Simulation summary

Crystal  Space group  Case  Functional  Result  expt.
PbCdSSe  P3m1  -  GGA-PBE  lattice constant a 4.398 Å; lattice constant c 23.46 Å; density 5.458 g/cm³; mean distance to the nearest neighbour 2.703 Å  -
TaNb3P4  Pm  under uniaxial strain of +0.5% in the [001] direction  GGA-PBE  lattice constant a 6.377 Å; lattice constant b 3.329 Å; lattice constant c 6.621 Å; density 7.022 g/cm³; mean distance to the nearest neighbour 2.453 Å; shortest distance from Ta to its first shell of neighbours 2.402 Å  -
Fe2Al2As2O9  Pbam  -  PBE+U  lattice constant a 7.996 Å; lattice constant b 8.258 Å; lattice constant c 5.815 Å  -
Sn2Ge2SSe2Te  Pm  at 4.5 GPa  rev-vdW-DF2  lattice constant a 4.335 Å; lattice constant b 3.981 Å; lattice constant c 21.83 Å; density 6.173 g/cm³; mean distance to the nearest neighbour 2.635 Å; shortest distance from Se to its first shell of neighbours 2.538 Å  -
Ti2PN  P4/mmm  at 12 GPa  GGA-PBE  lattice constant a 3.228 Å; lattice constant c 4.585 Å; density 4.891 g/cm³; mean distance to the nearest neighbour 2.282 Å; shortest distance from Ti to its first shell of neighbours 2.282 Å; longest distance from Ti to its first shell of neighbours 2.292 Å  -
WMoS2Te2  P3m1  (0001) in-plane biaxial strain of +1.5%  PBE+D3(BJ)  lattice constant a 3.370 Å; lattice constant c 12.88 Å; density 7.854 g/cm³; mean distance to the nearest neighbour 2.529 Å; shortest distance from Mo to its first shell of neighbours 2.433 Å; longest distance from Mo to its first shell of neighbours 2.713 Å  -
rhombohedral BaTiO3  -  (0001) in-plane biaxial strain of -1.6%  GGA-PBE  lattice constant a 5.647 Å; lattice constant c 7.118 Å; density 5.909 g/cm³; mean distance to the nearest neighbour 2.057 Å; shortest distance from Ti to its first shell of neighbours 1.873 Å; longest distance from Ti to its first shell of neighbours 1.873 Å  unstrained BaTiO3 (P4mm): density 6.017 g/cm³; unstrained BaTiO3 (R3m): a = 5.654, c = 6.954 Å (diffraction)
MnRh3B2C2  P-6m2  +1.2% uniaxial strain along [0001]  LDA  lattice constant a 3.150 Å; lattice constant c 8.681 Å; density 9.111 g/cm³; mean distance to the nearest neighbour 1.965 Å; shortest distance from C to its first shell of neighbours 1.545 Å; longest distance from C to its first shell of neighbours 1.545 Å  -
NaCuCl2  P3m1  -  GGA-PBE  lattice constant a 4.056 Å; lattice constant c 6.838 Å; density 2.684 g/cm³; mean distance to the nearest neighbour 2.433 Å  -
BC2N  Pmm2  +3% uniaxial strain along [010]  GGA-PBE  lattice constant a 2.538 Å; lattice constant b 2.643 Å; lattice constant c 3.629 Å; density 3.332 g/cm³; mean distance to the nearest neighbour 1.550 Å; shortest distance from C to its first shell of neighbours 1.526 Å  -
Ti6NbN7  R-3m  under uniaxial strain of -2.25% in the [0001] direction  GGA-PBE  lattice constant a 3.035 Å; lattice constant c 50.86 Å; density 5.871 g/cm³; mean distance to the nearest neighbour 2.122 Å; shortest distance from Ti to its first shell of neighbours 2.107 Å; longest distance from Ti to its first shell of neighbours 2.126 Å  -
Nb2MoVO8  Pm  under uniaxial strain of -1% in the [100] direction  GGA-PBEsol  lattice constant a 4.748 Å; lattice constant b 2.874 Å; lattice constant c 9.659 Å; density 5.804 g/cm³; mean distance to the nearest neighbour 1.964 Å; shortest distance from Nb to its first shell of neighbours 1.941 Å  -
Cd2SeTe  P3m1  (0001) in-plane biaxial strain of +0.75%  GGA-PBE  lattice constant a 4.552 Å; lattice constant c 7.352 Å; density 5.431 g/cm³; mean distance to the nearest neighbour 2.732 Å; shortest distance from Cd to its first shell of neighbours 2.682 Å; longest distance from Cd to its first shell of neighbours 2.861 Å  -
AgNiAsCl  R3m  -  GGA-PBEsol  lattice constant a 3.266 Å; lattice constant c 22.59 Å; density 6.612 g/cm³; mean distance to the nearest neighbour 2.393 Å; shortest distance from As to its first shell of neighbours 2.310 Å; longest distance from As to its first shell of neighbours 2.467 Å  -
PbB2GeO6  R-3  (0001) in-plane biaxial strain of -1.5%  GGA-PBEsol  lattice constant a 4.734 Å; lattice constant c 16.89 Å; density 6.039 g/cm³; mean distance to the nearest neighbour 1.544 Å; shortest distance from B to its first shell of neighbours 1.377 Å; longest distance from B to its first shell of neighbours 1.377 Å  -
HfMoN2  Imm2  -  GGA-PBE  lattice constant a 2.996 Å; lattice constant b 11.57 Å; lattice constant c 5.085 Å; density 11.39 g/cm³; mean distance to the nearest neighbour 2.211 Å  -